Calculated properties

PBE+SOC run on Nb4VC2N3 (P-6m2), -2.25% [11-20] uniaxial strain, lateral dimensions fixed finished: density of states N(E) averaged over approximately EF ± 0.2 eV = 0.471 states/eV per atom
DFT (PBE) run on rocksalt vanadium nitride finished: Voigt-Reuss-Hill Poisson ratio ν_VRH = 0.280, vL (polycrystal) = 9.296 km s⁻¹, aggregate shear-wave velocity VS = 5.136 km s⁻¹, Debye temperature from elastic constants = 828.0 K [expt.: Debye temperature = 420 K (calorimetric); VN (Fm-3m): Poisson's ratio = 0.256 (film, VRH average of measured elastic constants)]